{"formula": "GaAlO3", "sg": "R-3", "case": "+2.4% biaxial strain in the (10-10) plane", "xc": "DFT (LDA)", "calculated energy band gap [eV]": 3.25, "experiment": "GaAlO3 (alloy, R-3c): band gap 6.45 eV (film, XPS energy-loss onset)"}
{"formula": "rhombohedral ordered CdSe0.5Te0.5", "sg": "R3m", "case": "-3% biaxial strain in the (0001) plane", "xc": "DFT-PBEsol", "remark": "without LO-TO splitting", "top zone-centre optical mode [cm⁻¹]": 182}
{"formula": "tetragonal CaFeCoAs2", "sg": "I-4m2", "xc": "PET-OMat-S (machine-learned potential)", "atomic volume [Å³/atom]": 16.7}
{"formula": "4H-Ag", "xc": "rSCAN", "density of electronic states g(E) within roughly 0.2 eV on either side of the Fermi level [states/eV per atom]": 0.264, "average v_F [10⁵ m/s]": 14.35}
{"formula": "zinc-blende InP", "sg": "F-43m", "xc": "PET-MAD-S 1.6 (machine-learned potential)", "atomic volume [Å³/atom]": 25.7, "experiment": "volume 25.27 Å³/atom (diffraction)"}
{"formula": "trigonal MgHg2Zn5Te8", "sg": "P3m1", "xc": "PET-MAD-S 1.6 (machine-learned potential)", "E_form [eV atom⁻¹]": -0.54}
{"formula": "tetragonal PbZn2PAs", "sg": "P4mm", "xc": "PET-OMAD-S (machine-learned potential)", "atomic volume [Å³/atom]": 22.9}
{"formula": "K3V3O8", "sg": "P-3m1", "xc": "DFT-r2SCAN", "maximum site-projected spin moment [Bohr magnetons]": 1.760}
{"formula": "hexagonal FeI3O9", "sg": "P6_3", "case": "+1.6% uniaxial strain along [0001]", "xc": "DFT-PBE", "remark": "not the ground state", "unit-cell parameter a [Å]": 9.302, "c-axis length [Å]": 5.496, "mass per unit volume [g/cm3]": 4.681, "mean distance to the closest neighbouring atom [Å]": 1.851, "smallest first-neighbour distance of oxygen [Å]": 1.801, "distance from oxygen to the furthest atom in its first coordination sphere [Å]": 2.042, "experiment": "unstrained FeI3O9 (phase not stated): density 4.8 g/cm³ (293 K)"}
{"formula": "SiO2", "sg": "I41/amd", "case": "at 9 GPa", "xc": "DFT-HSE06", "calculated energy band gap [eV]": 8.68, "experiment": "SiO2 (amorphous, fused silica) at ambient pressure: band gap 9.0 eV (298 K)"}
{"formula": "ScNbO4", "sg": "Cmmm", "xc": "SCAN", "calculated energy band gap [eV]": 2.50, "experiment": "ScNbO4 (monoclinic wolframite-type, P2/c): band gap 4.8 eV (powder, UV-vis diffuse reflectance)"}
{"formula": "tetragonal ordered Mg0.2Cd0.8Se", "sg": "I-4m2", "case": "+2% uniaxial strain along [110]", "xc": "vdW-DF-cx", "atomic volume [Å³/atom]": 28.5}
{"formula": "monoclinic SnCdGe2N4", "sg": "Cm", "case": "on the lattice of SnZnGe2N4", "xc": "DFT-PBE", "remark": "doubtful: the gap is so narrow that the bands may be inverted", "hole conductivity effective mass (directional harmonic mean) [m0]": 1.078}
{"formula": "tetragonal ordered CdS0.5Se0.5", "sg": "P-4m2", "case": "+3% biaxial strain in the (001) plane", "xc": "DFT-PBEsol", "unit-cell parameter a [Å]": 4.341, "c-axis length [Å]": 5.687, "mass per unit volume [g/cm3]": 5.203, "mean distance to the closest neighbouring atom [Å]": 2.575, "smallest first-neighbour distance of cadmium [Å]": 2.555, "distance from cadmium to the furthest atom in its first coordination sphere [Å]": 2.637}
{"formula": "monoclinic Na3AlP2", "sg": "C2/c", "case": "-4.5% biaxial strain in the (001) plane, other dimensions held", "xc": "DFT-r2SCAN", "remark": "doubtful", "strain energy [meV per atom]": 21.83}
{"formula": "trigonal ordered Hf0.5Zr0.5Cl3", "sg": "P312", "case": "at 3 GPa", "xc": "DFT (LDA)", "atomic volume [Å³/atom]": 20.6}